DFT results

Li2TiWO6 (R3), uniaxial strain ε = -1.5% along [0001] by DFT-PBE → mean atomic volume 10 Å3/atom
NaS (F-43m) by DFT-PBE → crystallographic density Dx 1.433 g/cm3, mean nearest-neighbor separation 2.747 Å, lattice parameter a 6.343 Å, minimum nearest-neighbour distance for Na 2.747 Å; vs measured: NaS (α, Na2O2 type, P-62m): density 2.01 g/cm³
RbAgO (I4/mmm), -0.5% biaxial strain parallel to (001) by DFT-r2SCAN → mean atomic volume 24 Å3/atom; vs measured: unstrained RbAgO (I4/mmm): volume 23.74 Å³/atom (diffraction)
α-cristobalite GeO2 (P41212) by PBEsol+D3(BJ) → mean atomic volume 13 Å3/atom; vs measured: GeO2 (P42/mnm): volume 9.23 Å³/atom (diffraction)
Mo2Si5C7 (R3m), under 8 GPa by DFT-PBEsol → volume change -3.292 %
moissanite-6H (silicon carbide), initial symmetry P63mc by PBE+D3 → mean atomic volume 10 Å3/atom; vs measured: volume 10.36 Å³/atom (6-layer polytype, diffraction)
Mg2ZnO3 (I4/mmm), +1.6% biaxial strain parallel to (001) by DFT-PBEsol → direction-averaged hole mass mh (harmonic mean) 0.873 m_0, E_strain 4.055 meV/atom, direction-averaged in-plane stress σip (positive for tension) 4.363 GPa
InTe (P63/mmc) by PBE+D3(BJ) → lowest q = 0 optical phonon frequency ν_opt (minus sign if imaginary) 12.96 cm-1
InAl3O6 (Cm) by MACE-MPA-0 (machine-learned potential) → lowest q = 0 optical phonon frequency ν_opt (minus sign if imaginary) 119.7 cm-1
Li6Hf2S7 (C2/c) by DFT-PBE → mean bond length between the S site and its 6 nearest neighbours 2.565 Å
Pb3SnTi2O9 (Cmmm), under 4.5 GPa by LAK → calculated energy band gap 2.9 eV
A15 Nb3Ge (Pm-3n), -1% biaxial strain in the (110) plane by PET-OMat-S (machine-learned potential) → mean atomic volume 17 Å3/atom; vs measured: unstrained Nb3Ge (Pm-3n): volume 17.25 Å³/atom (diffraction)
SrNiC2O6 (R-3m) by DFT-r2SCAN → maximum site-projected spin moment 1.730 μB
Ta2O4S (C2/m) by DFT-PBEsol → shortest bond length from O to its first coordination sphere 1.871 Å, d_max from O to its first coordination shell 1.935 Å
GaP (gallium phosphide), under 4 GPa by DFT-PBE → B0 94 GPa; vs measured: GaP (zincblende, F-43m) at ambient pressure: bulk modulus 91 GPa
NiSnI6 (R3) by rev-vdW-DF2 → heat of formation -0.6 eV atom⁻¹
B2 MgAg (Pm-3m), at 16 GPa by DFT-PBEsol → mean atomic volume 15 Å3/atom; vs measured: MgAg (Pm-3m) at ambient pressure: volume 18.00 Å³/atom (diffraction)
AuCu3-type LaPd3 by DFT-PBEsol → crystallographic density Dx 10.64 g/cm3, mean nearest-neighbor separation 2.935 Å, lattice parameter a 4.150 Å, mean bond length between the Pd site and its 12 nearest neighbours 2.935 Å; vs measured: a = 4.233 Å (ordered Cu3Au type)
Fe2Co3PtNi2 (Pmmm), -3% biaxial strain parallel to (001) by DFT-PBEsol → mean atomic volume 11 Å3/atom
Ca5Cl2Br8 (P4/n) by DFT-PBEsol → calculated smallest direct gap 4.346 eV
GeSi2 (Imma), under 4.5 GPa by Tersoff (force field) → mean atomic volume 20 Å3/atom
NaI (sodium iodide) (Fm-3m), under biaxial strain of +2.4% in the (110) plane, other dimensions fixed by DFT-PBEsol → calculated energy band gap 3.4 eV; vs measured: unstrained NaI (Fm-3m): band gap 5.9 eV
AlBP2 (R3m) by DFT (LDA) → calculated smallest direct gap 1.471 eV
Sr2ZrRuO6 (C2/m) by DFT-PBE → mean atomic volume 13 Å3/atom
NbWSe4 (P-6m2) by rVV10 → lowest q = 0 optical phonon frequency ν_opt (minus sign if imaginary) 20.13 cm-1
InGa2P3 (Cmc2_1), uniaxial strain ε = +1% along [100] by GLLB-SC → calculated energy band gap 1.9 eV
Mg3ZnTe4 (P-43m) by DFT-PBE → direction-averaged hole mass mh (harmonic mean) 0.350 m_0
Ge4WSnO8 (P2/m) by MACE-MPA-0 (machine-learned potential) (remark: doubtful: it relaxed to a cell whose proportions differ from the given one's by over 8%) → B0 69 GPa
Ba4As3 (I-43d), -4.5% uniaxial strain along [001] by PBE+D4 → calculated energy band gap 0.0 eV
Hf4SSe6Te (Pm), under biaxial strain of +2.4% in the (001) plane, other dimensions fixed by PBE+D3(BJ) → mean nearest-neighbor separation 2.664 Å, shortest bond length from S to its first coordination sphere 2.556 Å, d_max from S to its first coordination shell 2.562 Å
NbCo (Pm-3m), uniaxial strain ε = -0.5% along [111] by MACE-MPA-0 (machine-learned potential) → E_strain 0.121 meV/atom, uniaxial stress σ (positive in tension) -0.538 GPa
Cu4Sc3GaO8 (P-3m1) by DFT-PBEsol → crystallographic density Dx 5.024 g/cm3, mean nearest-neighbor separation 1.884 Å, lattice parameter a 3.142 Å, lattice parameter c 22.68 Å, mean bond length between the Sc site and its 6 nearest neighbours 2.089 Å